Calculations on Zr3Ge3N8 [R3] with r2SCAN meta-GGA yield a length of lattice vector a of 9.501 Å, a lattice constant c of 6.875 Å, a ρ of 5.595 g/cm³, an avg. NN distance r_NN of 1.892 Å, a minimum distance from Zr to its nearest neighbors of 2.008 Å and a longest Zr–X distance (X = first-shell neighbor) of 2.204 Å.

With PET-OMAD-S (machine-learned potential), we obtain for MgPbSe₂ [R-3m] an enthalpy of formation of -0.87 eV atom⁻¹.

With SevenNet-l3i5 (machine-learned potential), we obtain for cubic Laves phase LaIr₂ (+2.4% uniaxial strain along [110]) an elastic strain energy of 4.606 meV/atom and a uniaxial stress (+ tensile, − compressive) of 3.119 GPa.

With PET-OMat-S (machine-learned potential), we obtain for YScGaN3 [P3m1] a minimum optical phonon frequency ω_min at the Γ point (imaginary modes negative) of 76.55 1/cm.

Calculations on MnP-type nickel monosilicide (+0.5% biaxial strain in the (001) plane) with MACE-MPA-0 (machine-learned potential) yield an elastic strain energy of 0.473 meV/atom and a mean in-plane stress (negative in compression) of 1.244 GPa.

Calculations on Sr2LuNbO6 [P4/mmm] with SevenNet-l3i5 (machine-learned potential) yield a volume per atom of 14.5 Å³/atom.

With DFT-LDA, we obtain for H-phase Ti₂CS a volume per atom of 11.8 Å³/atom. As measured, Ti2CS (P63/mmc) has a volume of 12.49 Å³/atom (diffraction).

With optB88-vdW, we obtain for GeSi₅C₆ [P3m1] (remark: doubtful: it includes the strain energy of another functional's geometry) an enthalpy of formation of -0.15 eV atom⁻¹.

With PBE+D3(BJ), we obtain for lithium indium telluride [P3m1] a volume per atom of 31.6 Å³/atom.

Calculations on HgZnGaSb₂ [P2/m] with DFT (PBE) yield a volume per atom of 26.7 Å³/atom.

With DFT (PBEsol), we obtain for niobium(V) oxide [Pmmn] a computed band gap E_g of 2.13 eV. Experiment gives Nb2O5 (phase not stated) a band gap of 3.4 eV (n-type).

Calculations on CaTiO₂S [P4/mmm] with MACE-MPA-0 (machine-learned potential) (remark: without LO-TO splitting) yield a highest Γ-point phonon frequency of 406 1/cm.

Calculations on a 2D sheet of VSnSe₄ with WC (remark: doubtful) yield a spin polarization P close to the Fermi level of 34.82 %.

Calculations on Sr₄Fe₆TeO₁₆ [Fmm2] with PBE+U yield a largest atomic spin magnetic moment of 4.200 Bohr magnetons.

Calculations on NaGe₃P₃ [Pmc2₁] (-3% biaxial strain in the (001) plane, other dimensions held) with DFT (PBE) yield a CBM effective mass of 0.37 m₀.

With PET-OMAD-S+D3(BJ) (machine-learned potential), we obtain for ordered GaTe₀.₅Se₀.₅ [P3m1] (P3m1 order with 10% unlike pairs) a total energy minus that of the P3m1 configuration in which 40% of pairs are unlike of 0.187 meV/atom.